Formula  Space group  Theory  Volume [Å^3/atom]  observed
ScIr3Si7  R-3c, no. 167  r2SCAN  14.8  volume 14.70 Å³/atom (diffraction)